rubidium platinum iodide (Rb2PtI4) (P4/mmm); hybrid DFT (HSE06); calculated lowest direct bandgap: 2.37 eV
bismuth iodide (BiI3) (P-31m); HSE06+D3; calculated lowest direct bandgap: 2.77 eV; D_calc: 6.08 g/cm³; E_compound − E_competing phases: -142 meV/atom [expt.: BiI3 (R-3): smallest direct gap = 1.96 eV (single crystal, spectroscopic ellipsometry); BiI3 (hexagonal, R-3): density = 5.778 g/cm³ (288 K)]
actinium scandium oxide (AcScO3) (R-3c); DFT (r2SCAN); calculated lowest direct bandgap: 4.60 eV
NiAs-type MgTe (P63/mmc); hybrid DFT (HSE06); calculated lowest direct bandgap: 2.80 eV [expt.: MgTe (F-43m): band gap = 3.6 eV]